Calculated properties

PBE predicts that chalcopyrite InLiSe2 (I-42d, No. 122) has a lowest zone-center optical phonon frequency (negative if imaginary) of 62.74 cm⁻¹.
PET-OMat-S (machine-learned potential) gives monoclinic CoGePtSi (Pm, No. 6) a lowest zone-center optical phonon frequency (negative if imaginary) of 74.40 cm⁻¹.
rigid-ion Morse (force field) gives alpha-AlLiO2 (R-3m, No. 166) (+0.5% uniaxial strain along [0001]) a lowest zone-center optical phonon frequency (negative if imaginary) of 290.8 cm⁻¹.
PET-OMAD-S (machine-learned potential) predicts that a freestanding sheet of HfSeTe has a lowest zone-center optical phonon frequency (negative if imaginary) of 89.90 cm⁻¹.
PET-MAD-S 1.6 (machine-learned potential) gives ScInN2 (P4/mmm) (-0.5% uniaxial strain along [100]) a lowest zone-center optical phonon frequency (negative if imaginary) of 169.4 cm⁻¹.
PBEsol predicts that antiperovskite Ca3OPb (Pm-3m, No. 221) (+2% uniaxial strain along [110], other dimensions held) has a lowest zone-center optical phonon frequency (negative if imaginary) of 94.81 cm⁻¹.
PBEsol predicts that tetragonal As3GaIn2 (I-4m2, No. 119) (+2.4% biaxial strain in the (001) plane, other dimensions held) has a lowest zone-center optical phonon frequency (negative if imaginary) of 51.17 cm⁻¹.
rigid-ion Morse (force field) gives rhombohedral ordered Zr0.8Ti0.2O2 (R-3m, No. 166) a lowest zone-center optical phonon frequency (negative if imaginary) of -83.78 cm⁻¹.
PBE predicts that tetragonal Hf2KLaO6 (P4/mmm, No. 123) has a lowest zone-center optical phonon frequency (negative if imaginary) of -73.85 cm⁻¹.
PET-OMat-S (machine-learned potential) gives orthorhombic InN2Y (Cmmm, No. 65) a lowest zone-center optical phonon frequency (negative if imaginary) of 97.88 cm⁻¹.
PBEsol predicts that a sheet of TiSnS2Se2 has a lowest zone-center optical phonon frequency (negative if imaginary) of 25.75 cm⁻¹.
SevenNet-0 (machine-learned potential) predicts that hexagonal Cd2O3Zn (P-6m2, No. 187) has a lowest zone-center optical phonon frequency (negative if imaginary) of 53.01 cm⁻¹.
SevenNet-0 (machine-learned potential) gives rhombohedral B2NP (R3m, No. 160) a lowest zone-center optical phonon frequency (negative if imaginary) of 264.9 cm⁻¹.
PET-OMAD-S (machine-learned potential) predicts that a freestanding sheet of SSeSn has a lowest zone-center optical phonon frequency (negative if imaginary) of -83.96 cm⁻¹.
PET-OMat-S (machine-learned potential) gives tetragonal BiGeInS4 (I-4m2, No. 119) a lowest zone-center optical phonon frequency (negative if imaginary) of -156.7 cm⁻¹.
PBE predicts that tetragonal LaP2Pd2 (I4/mmm, No. 139) has a lowest zone-center optical phonon frequency (negative if imaginary) of 73.07 cm⁻¹.
PBEsol predicts that trigonal ordered Cd0.25Zn0.75O (P3m1, No. 156) (+4.5% uniaxial strain along [0001], other dimensions held) has a lowest zone-center optical phonon frequency (negative if imaginary) of 50.95 cm⁻¹.
In the lab, Ga0.5Al0.5N (alloy, P63mc) shows an electronic permittivity of 4.4 (film, in the basal plane, infrared ellipsometry). PBE predicts that trigonal ordered Ga0.5Al0.5N (P3m1, No. 156) (+2.25% biaxial strain in the (0001) plane) has a lowest zone-center optical phonon frequency (negative if imaginary) of 186.6 cm⁻¹, an average high-frequency dielectric constant of 5.290, a direction-averaged n(0) of 2.300 and a n_e − n_o of 0.013.
SevenNet-l3i5+D3(BJ) (machine-learned potential) predicts that K2ClBr (R-3m) (+3% uniaxial strain along [11-20]) has a lowest zone-center optical phonon frequency (negative if imaginary) of 82.20 cm⁻¹.
CHGNet 0.3.0 (machine-learned potential) gives a sheet of WTe2 a lowest zone-center optical phonon frequency (negative if imaginary) of 85.07 cm⁻¹.
PET-OMat-S (machine-learned potential) predicts that hexagonal AgCl (P63mc, No. 186) has a lowest zone-center optical phonon frequency (negative if imaginary) of 25.52 cm⁻¹.
PET-OMAD-S (machine-learned potential) gives trigonal ordered CdS0.5Te0.5 (P3m1, No. 156) (+1.5% biaxial strain in the (0001) plane, other dimensions held) a lowest zone-center optical phonon frequency (negative if imaginary) of 33.63 cm⁻¹.
In the lab, AlN (P63mc) shows an electronic permittivity of 4.6 and a refractive index of 2.2. r2SCAN gives hexagonal AlN (P63/mmc, No. 194) a lowest zone-center optical phonon frequency (negative if imaginary) of 196.1 cm⁻¹, an average high-frequency dielectric constant of 4.869, a direction-averaged n(0) of 2.207 and a n_e − n_o of 0.034.
PBEsol gives SnSiC2 (P3m1) a lowest zone-center optical phonon frequency (negative if imaginary) of 82.88 cm⁻¹ and an average high-frequency dielectric constant of 8.371.